Simulation summary

Experiment gives FeSe2 (Pnnm) a band gap of 0.9 eV. With HSE, we obtain for marcasite-type iron diselenide a calculated band gap of 1.63 eV.

Calculations on TiVN2 in #12 (uniaxial [001] strain of -0.75%) with CHGNet 0.3.0 (machine-learned potential) yield a volume of 9.3 Å³/atom.

Calculations on Hf3Pt in #63 with PET-OMat-S (machine-learned potential) yield a bulk modulus of 127 GPa.

With optPBE-vdW, we obtain for hexagonal barium titanium selenide a volume of 26.5 Å³/atom.

With DFT-LDA, we obtain for HfTi3C2N2 in R-3m a density of states within about 0.2 eV of the Fermi level of 0.328 states/eV per atom.

Calculations on Ru3CoAl4 in I4/mmm (+1.5% biaxial strain in the (110) plane) with r²SCAN yield a strain normal to the (110) plane of -1.139 %.

Calculations on Ta2Ru4CoNi in #123 (uniaxial [001] strain of -2%) with GGA-PBEsol (remark: doubtful) yield an energy relative to the unstrained cell of 3.163 meV/atom.

With HSE, we obtain for CoRh4Ni2Cu in #99 a net magnetic moment of 1.03 μB/atom.

With MACE-MPA-0 (machine-learned potential), we obtain for Li5CuO2Te in P4/mmm a shear modulus (Hill average) of 24.67 GPa, a Young's modulus (Hill average) of 63.96 GPa, an elastic constant C11 of 84.60 GPa, an elastic constant C12 of 25.43 GPa, an elastic constant C13 of 42.05 GPa and an elastic constant C33 of 85.69 GPa.

Calculations on CaRh3Ge2 in #191 (uniaxial [0001] strain of -1%) with HSE (remark: doubtful: differences from other cells or methods may come from unequal k-meshes, smearings or other settings) yield a density of states within about 0.2 eV of the Fermi level of 0.293 states/eV per atom.

With EAM (force field), we obtain for Fe4PtNi3 in #12 (remark: without LO-TO splitting) a highest zone-center phonon frequency of 290 cm-1.

With LAK, we obtain for PbCdF4 in P4/mmm a mean electron effective mass of 0.48 m_e.

With HSE06+D3(BJ), we obtain for C8H8N2O2 in #15 a calculated band gap of 3.62 eV.

With r²SCAN, we obtain for AuCu3-type YPd3 a bulk modulus of 138 GPa.

Calculations on gallia in #12 with GGA-PBEsol yield a volume of 11.1 Å³/atom.

With DFT-LDA, we obtain for AgH2OCl in #51 (+2% biaxial (001) strain at constant perpendicular cell length) a mean electron effective mass of 0.36 m_e.

With rev-vdW-DF2, we obtain for WSeTe in P-3m1 (C2/m order with 10% unlike pairs) an energy relative to the C2/m order with 65% unlike pairs of 15.85 meV/atom.

With vdW-DF-cx, we obtain for Mn8O in Fm-3m (remark: doubtful) a net magnetic moment of 0.08 μB/atom.

With PBEsol+SOC, we obtain for SrCrF4 in #140 (ferromagnetic) a largest spin moment on one atom of 3.634 μB and a largest orbital moment on one atom, in size of 0.015 μB.

With GGA-PBEsol, we obtain for Fe14CoPt in #139 a density of 9.438 g/cm³, a mean distance to the nearest neighbour of 2.430 Å, a lattice constant a of 5.667 Å, a lattice constant c of 11.35 Å and a mean distance from the Pt site to its 8 nearest neighbours of 2.519 Å.

Calculations on WSn4C5 in #156 with DFT-LDA yield a density of states within about 0.2 eV of the Fermi level of 0.234 states/eV per atom.

With PET-OMat-S (machine-learned potential), we obtain for Zr2WGe6 in #21 a volume of 17.3 Å³/atom.

Calculations on Ti4CoAu8Al3 in #123 (under 8 GPa) with r2SCAN+rVV10 yield a net magnetic moment of 0.36 μB/atom.

Calculations on FePtPdCu in #119 with GGA-PBEsol yield a lattice constant a of 3.887 Å, a lattice constant c of 7.021 Å, a density of 13.18 g/cm³ and a mean distance to the nearest neighbour of 2.619 Å.

With r²SCAN, we obtain for InAl3Sb2As2 in #160 a volume of 27.4 Å³/atom.

Experimentally, C10H10O4S2 (P-1) has a volume of 10.29 Å³/atom (296 K, diffraction). Calculations on C10H10O4S2 in #2 with rVV10 yield a volume of 9.8 Å³/atom.

Calculations on SrCaIrGaO6 in #8 (under uniaxial strain of +2% in the [001] direction, other dimensions fixed) with GGA-PBEsol (remark: doubtful: two programs disagree under PBEsol) yield a density of states within about 0.2 eV of the Fermi level of 0.516 states/eV per atom and a spin polarisation near the Fermi level of -37.45 %.

Calculations on CoNi2Ga in P4/mmm (-3% biaxial strain in the (001) plane, other dimensions held) with r²SCAN yield a lowest optical phonon at the zone centre (negative if imaginary) of 186.4 cm⁻¹.

With r²SCAN, we obtain for Y4Zn3Ga in #166 a volume of 22.7 Å³/atom.

Calculations on AlCo in Pnma with rev-vdW-DF2 yield a density of states within about 0.2 eV of the Fermi level of 0.893 states/eV per atom.

With r2SCAN+rVV10, we obtain for HfWSe4 in #10 a bulk modulus of 40 GPa.

With CHGNet 0.3.0 (machine-learned potential), we obtain for CsScMnI6 in #149 (+3% (0001) biaxial strain) an energy relative to the unstrained cell of 3.313 meV/atom and a mean in-plane stress, positive in tension of 0.362 GPa.